Simulation summary

Ge$_{2}$S$_{2}$SeTe, two-dimensional (2D) nanosheet, in-plane strain: +0.8%, biaxial by GGA-PBE → calculated band gap 0.0 eV
rock-salt MgSe [Fm$\bar{3}$m, cubic], under biaxial strain of +2.4% in the (111) plane by HSE06@PBE → calculated band gap 2.4 eV [measured: unstrained MgSe (zinc blende, F-43m): band gap 4.05 eV (300 K)]
AsClLi$_{6}$O$_{5}$ [F$\bar{4}$3m, cubic], under biaxial strain of +2.25% in the (001) plane by GGA-PBEsol → calculated band gap 3.7 eV
Si$_{2}$TiZr [P2$_{1}$/m, monoclinic] by BLYP → calculated band gap 0.0 eV
MoSe$_{3}$TeW [P3m1, trigonal] by HSE06@PBE → calculated band gap 0.9 eV
hP12-WB2 [P63/mmc] by SCAN → calculated band gap 0.0 eV [measured: band gap 0 eV (metallic, no gap)]
α-quartz O$_{2}$Si [P3$_{2}$21, trigonal] by HSE06 → calculated band gap 8.0 eV [measured: band gap 9.0 eV (quartz, approximate)]
In$_{4}$S$_{5}$Se [C2, monoclinic], pressurized to 1 GPa by HSE06@PBE (remark: doubtful: the step to a band edge, which was taken from another method's bands, may not hold here) → calculated band gap 0.9 eV